Calculated properties

[r2SCAN meta-GGA] sulvanite Cu3TaS4: computed largest energy gap near the Fermi level = 2.089 eV, computed E_gap (HOMO-LUMO) = 2.089 eV; vs lab value: band gap 2.75 eV (powder, optical measurement)
[DFT (PBEsol)] nickel ruthenium silicide Ni3RuSi8 [Pm-3m, No. 221]: electronic density of states near the Fermi level (within about 0.4 eV) = 0.218 states/eV per atom, highest zone-center phonon frequency of the computed cell = 441.1 cm^-1, ΔH_mix relative to NiSi2 (Fm-3m) and RuSi2 (Fm-3m) = -53.92 meV/atom
[revPBE] intermetallic LaAuAl3 [I4mm, No. 107]: electronic density of states near the Fermi level (within about 0.4 eV) = 0.284 states/eV per atom
[DFT (PBE)] Ti2AlN [P63/mmc], In substituting for Al, 1 in 8: electronic density of states near the Fermi level (within about 0.4 eV) = 0.464 states/eV per atom